- CGa2Mn2Y (space group P4/mmm), -2% strain applied along the [100] axis: HSE06 lowest optical phonon at the zone centre (negative if imaginary) 136.6 cm⁻¹
- AsBa2LaO6 (space group Fm-3m): evGW0@r2SCAN computed band gap 5.95 eV
- Cl3CsIKPd (space group Pm): SevenNet-l3i5 (machine-learned potential) shear modulus (Hill average) 4.26 GPa, Young's modulus (Hill average) 11.12 GPa, highest zone-centre vibration of the computed cell 314.6 cm⁻¹, energy of mixing from CsKPdCl4 and CsKPdI4 in the Pmmm structure -4.769 meV/atom, Poisson's ratio (Hill average) 0.304, longitudinal speed of sound in a polycrystal 2.171 km/s
- NbSiZr (space group Ima2): GAM density of states within about 0.2 eV of the Fermi level 0.582 states/eV per atom, Drude plasma energy (mean over directions) 3.763 eV, resistivity times mean free path, ρλ (mean over directions) 14.71 10⁻¹⁶ Ω m²
- O2Sr (space group C2/c): DD-RSH-CAM computed band gap 7.42 eV
- ordered In0.75Ga0.25N (space group I-42m): PET-OMat-S (machine-learned potential) energy of formation -0.08 eV/atom
- C2CuSSc4 (space group P-6m2): r2SCAN density of states within about 0.2 eV of the Fermi level 0.439 states/eV per atom
- GeO8Sn2Zr (space group I-4): PBEsol (remark: doubtful: the cell is unstable against strain in DFT) elastic constant C11 271.2 GPa, elastic constant C12 251.9 GPa, elastic constant C13 123.9 GPa, elastic constant C33 282.8 GPa, elastic constant C44 19.10 GPa
- CuNi2Pt3 (space group P4/mmm): PBEsol lowest optical phonon at the zone centre (negative if imaginary) 67.94 cm⁻¹
- ordered MgLaCuSi1.5Ge0.5 (space group C2): PET-MAD-S 1.6 (machine-learned potential) (remark: without LO-TO splitting) top optical phonon 387 cm-1
- AlGaInP3 (space group Cc): r2SCAN (remark: doubtful) mean electron mass 0.37 m_e
- IrMgZn2 (space group P4/mmm): HSE06 (remark: without LO-TO splitting) top optical phonon 318 cm-1
- ordered Mg0.25Hg0.5Zn0.25Te (space group R3m): HSE06 lowest optical phonon at the zone centre (negative if imaginary) 20.46 cm⁻¹
- PbTa3 (space group P4/mmm): r2SCAN+SOC energy of formation 0.17 eV/atom
- FePt3 (space group P4/mmm): r2SCAN volume 14.7 Å³/atom; vs experiment: FePt3 (Pm-3m): volume = 14.42 Å³/atom (diffraction)
- Ga2Al2TeS3Se2 (space group P1): HSE06 hole mass (harmonic mean over directions) 1.196 m_e, energy of mixing from GaAlS2Se and GaAlTe2Se in the Cm structure 12.22 meV/atom
- α-As2Se3, +0.75% isotropic strain within the (010) plane: HSE06+D3(BJ) computed band gap 2.08 eV; vs experiment: unstrained As2Se3 (P21/c): band gap = 2.1 eV (crystalline)
- BaO3Zr (space group I4/mcm), -3% isotropic strain within the (001) plane: HSE06 computed smallest direct gap 5.072 eV; vs experiment: unstrained BaO3Zr (cubic perovskite, Pm-3m): smallest direct gap = 4.89 eV (UV-visible transmittance)
- La2PSe (space group P4/mmm): optPBE-vdW resistivity times mean free path, ρλ (in the basal plane) 20.36 10⁻¹⁶ Ω m², resistivity times mean free path, ρλ (along c) 20.88 10⁻¹⁶ Ω m²
- O2SeSr2TeZn2 (space group P3m1): PET-OMat-S (machine-learned potential) bulk modulus 50 GPa
- ordered BeHg2Te0.5Se2.5 (space group Cm), -3% isotropic strain within the (001) plane: r2SCAN volume 24.6 Å³/atom
- BGaInP3 (space group P63mc), ε_biax = -3% in the (0001) plane, all other strains zero: r2SCAN lowest optical phonon at the zone centre (negative if imaginary) 39.50 cm⁻¹
- Al6Sr2Zn (space group C2/m): optPBE-vdW volume 22.2 Å³/atom
- HfRu3Ti2 (space group P4/mmm): HSE06 density of states within about 0.2 eV of the Fermi level 0.162 states/eV per atom, shear modulus (Hill average) 127.3 GPa, Young's modulus (Hill average) 322.7 GPa, elastic constant C11 473.3 GPa, elastic constant C12 104.9 GPa, elastic constant C13 112.4 GPa